When Mn2ZnC (R-3m) is calculated with PET-OMat-S (machine-learned potential), the bulk modulus is 151 GPa.
When Al substituting for As in LaPtAs (P63/mmc) (1 in 12) is calculated with PBEsol, the substitution energy is 1.19 eV.
We ran r²SCAN on a neutral vacancy on the Sc sublattice (V_{Sc}) in Sc2Pt2In (P4/mbm) (periodic cell with 30 atoms) and found that its mean outward shift of the defect site's first shell of neighbours is -0.095 Å and its largest shift of a host atom is 0.161 Å.
When Co2PdNi2 (I4/mmm) is calculated with MACE-MPA-0 (machine-learned potential), the shear modulus (Hill average) is 97.58 GPa, the Young's modulus (Hill average) is 251.6 GPa, the elastic constant C11 is 341.8 GPa, the elastic constant C12 is 95.59 GPa, the elastic constant C13 is 161.8 GPa and the elastic constant C33 is 270.1 GPa.
We ran r²SCAN+D3(BJ) on neutral W on the Ti site (W_{Ti}) in W2TiMoS8 (P3m1) (48-atom simulation cell, with respect to the elemental phases) and found that its formation energy is 1.88 eV.
We ran r²SCAN on Ga replacing Zn (Ga_{Zn}) in Ti5PtZn2 (C2/m) (1 out of 8) and found that its substitution energy is -0.68 eV.
When a (11-20) thin film of barium hexafluoronickelate(IV) (thickness: approx. 11 Å) is calculated with optB88-vdW, the ionization energy is 8.31 eV.
We ran HSE06 on the (010) LaPd8In2 surface (P-1) (d_slab = 6.2 Å) (remark: doubtful: it includes the strain energy of another functional's geometry) and found that its surface energy is 1.23 J/m².
When Ti substituting for Bi in Ca2BiAsO6 (Cmc21) (1 in 4) is calculated with PBEsol, the substitution energy is -2.87 eV.
Measurements on Cs2SnBr4I2 (alloy, Fm-3m) find a band gap of 1.63 eV (film, from diffuse reflectance spectra). We ran GAM on Cs2SnBr4I2 (I4/mmm) and found that its theoretical smallest direct gap is 1.000 eV.
When Zr substituting for Hf in Hf2MnCo3 (P63/mmc) (1 in 12) is calculated with r²SCAN (remark: not the ground state), the density of states within about 0.4 eV of the Fermi level is 0.894 states/eV per atom, the spin polarisation near the Fermi level is -26.54 %, the net spin moment of the cell is 30.25 μB and the largest spin moment on one atom is 2.904 μB.
When the (111) AuCu3-type USn3 surface (d_slab = 7.9 Å) is calculated with PBEsol (remark: not the ground state; doubtful), the work function is 3.97 eV.